First-principles data

Compound, Symmetry, lab value, Method, Volume [A^3/atom]
hexagonal diamond silicon, No. 194, "Si (Fd-3m): volume = 20.02 Å³/atom (298 K, diffraction)", CAM-B3LYP, 20.1
cubic magnesium sulfate (MgSO₄), No. 216, "MgSO4 (Pnma): volume = 11.30 Å³/atom (4 K, diffraction)", PBEsol, 19.8